{"formula": "NbW2Al", "sg": "I41/amd", "xc": "DFT (PBEsol)", "computed bandgap energy [eV]": 0.0}
{"formula": "Ta4Mo", "sg": "I4/m", "xc": "PET-OMat-S (machine-learned potential)", "mean atomic volume [Å³/atom]": 18}
{"formula": "CO2", "sg": "P42/mnm", "case": "at 0.5 GPa", "xc": "PBEsol+D3(BJ)", "mean atomic volume [Å³/atom]": 14, "measured": "CO2 (Pa-3) at ambient pressure: volume = 14.82 Å³/atom (150 K, diffraction)"}
{"formula": "Ir8Ni3", "sg": "C2/m", "xc": "MS-B86bl", "density of electronic states g(E) within roughly 0.4 eV on either side of the Fermi level [states/eV per atom]": 1.165}